Task: estimate the r2SCAN result for Sr2STe (space group R3m).
Answer: average volume per atom 32.7 Å^3/atom

Task: estimate the PBEsol result for cubic Al2 Ni1 Rh1 (space group Fm3̄m).
Answer: average volume per atom 12.6 Å^3/atom

Q: What does r2SCAN+SOC give for monoclinic Ge5 S1 Se1 Te3 (space group Cm) (+1% equibiaxial strain in (001))?
A: The average volume per atom is 26.3 Å^3/atom.

Task: estimate the MS1 result for tetragonal Br2 Cl2 Pb1 Sr1 (space group P4̄m2).
Answer: average volume per atom 32.1 Å^3/atom

Task: estimate the rMS-RPBEl result for dhcp Pd (space group P6₃/mmc) ([112̄0] axis strained uniaxially by +1.6%).
Answer: average volume per atom 14.8 Å^3/atom
Experiment gives unstrained Pd (Fm-3m) a volume of 14.75 Å³/atom (diffraction).

Q: What does HISS give for monoclinic Ba2 In3 Mg1 (space group Cm) (+0.75% equibiaxial strain in (001))?
A: The average volume per atom is 33.3 Å^3/atom.

Task: estimate the HSE06 result for monoclinic Be1 Cu1 Ga1 S3 (space group Cm).
Answer: average volume per atom 17.3 Å^3/atom

Q: What does PBEsol give for trigonal Ba1 P2 S8 Ti1 (space group P3̄) (+4.5% equibiaxial strain in (0001))?
A: The average volume per atom is 22.4 Å^3/atom.

Q: What does PBEsol give for cubic Ni1 Si1 Ta1 (space group F4̄3m) (under 20 GPa)?
A: The average volume per atom is 13.6 Å^3/atom.

Task: estimate the r2SCAN result for orthorhombic Ge1 Sn1 (space group Pmma) (under 2 GPa).
Answer: average volume per atom 27.9 Å^3/atom

Q: What does PBEsol give for Ag2ZnIn (space group Fmmm)?
A: The average volume per atom is 17.3 Å^3/atom.

Q: What does HSE06 give for YNbN2 (space group P63/mmc)?
A: The average volume per atom is 12.0 Å^3/atom.